Y2CoMnO6 (P21/c): calculated and measured properties

Static dielectric constant. Calculations give 17.9 with HSE06 and 17.5 with r2SCAN+U and HSE06. In the lab it is 16 (polycrystal, infrared reflectivity).

Curie temperature. Calculations give 129 K with r2SCAN+U. Measurements give 75 K (roughly, by magnetic measurements, on a polycrystal).

Highest zone-center phonon (calculated without LO-TO splitting). Calculations give 626 cm⁻¹ with r2SCAN+U and 664 cm⁻¹ with HSE06. In the lab it is 634 cm⁻¹ (polycrystal, 10 K, Raman).

Curie-Weiss temperature. Calculations give 187 K with r2SCAN+U. In the lab it is 83 K (from the magnetic susceptibility, on a polycrystal).